Computed values

Q: What does RPBE give for CoFeMn (Fmm2)?
A: The average DOS within approximately ±0.4 eV of the Fermi level is 1.299 states/eV per atom and the highest spin moment of any atom is 2.022 Bohr magnetons.

Q: What does PBEsol+D3(BJ) give for vacancy-ordered double perovskite SnRb₂Cl₆ (Fm3̄m)?
A: The ν_H is 0.273, the longitudinal wave speed c_L in a polycrystal is 3.081 km s⁻¹, the aggregate shear-wave velocity V_S is 1.722 km s⁻¹ and the Debye temperature from elastic constants is 191.7 K.

Q: What does DFT-PBE give for Ga₄SrBa (Pmmm)?
A: The K_0 is 39 GPa.

Task: estimate the DFT-r2SCAN result for CrNaO₂ (C2/m).
Answer: hole conductivity effective mass (directional harmonic mean) 2.538 m_e and highest spin moment of any atom 2.841 Bohr magnetons

Task: estimate the DFT-HSE06 result for Ga2YN3 (Immm).
Answer: computed VBM–CBM gap 1.87 eV

Task: estimate the DFT (LDA) result for InAgNi₂ (P6̄m2) ((0001) biaxial strain, ε = +3%).
Answer: average DOS within approximately ±0.4 eV of the Fermi level 0.735 states/eV per atom

Q: What does CHGNet 0.3.0 (machine-learned potential) give for CuGaF4 (Cmmm) (at 1 GPa)?
A: The atomic volume is 12.6 Å³ per atom.

As measured, PbCsBr3 (Pnma) has a hole mass of 0.24 m_e (single crystal, angle-resolved photoelectron spectroscopy).
Q: What does PW91 give for cubic perovskite PbCsBr₃?
A: The hole conductivity effective mass (directional harmonic mean) is 0.182 m_e.

Q: What does PBE+U give for RuNiDy₂O₆ (P2₁/c)?
A: The atomic volume is 11.5 Å³ per atom.

Task: estimate the DFT-r2SCAN result for Mo₂Ni (P3̄m1).
Answer: E_form 0.32 eV atom⁻¹

Task: estimate the MACE-MPA-0 (machine-learned potential) result for SnGeSi₂O₈ (Pmmm) (remark: without LO-TO splitting).
Answer: maximum zone-center phonon frequency (no LO-TO splitting) 883 cm-1

Q: What does DFT-r2SCAN give for Nb4Te3 (R-3m)?
A: The average DOS within approximately ±0.2 eV of the Fermi level is 0.922 states/eV per atom.

In the lab, Pd (Fm-3m) shows a C44 of 72 GPa (fcc, 300 K).
Q: What does AM05 give for face-centered cubic Pd?
A: The elastic stiffness coefficient c44 is 81.99 GPa.

Task: estimate the WC result for Cs2ZrBr3I3 (R3m).
Answer: computed E_g^dir 1.983 eV

Task: estimate the DFT-PBEsol result for a 2D sheet of In₂Sb₂S₃Te₃.
Answer: valence band maximum below the vacuum level 4.97 eV

Q: What does PET-OMat-S (machine-learned potential) give for CoFeLa₂Si₂ (P4̄m2) ((100) biaxial strain, ε = -0.5%)?
A: The atomic volume is 19.7 Å³ per atom.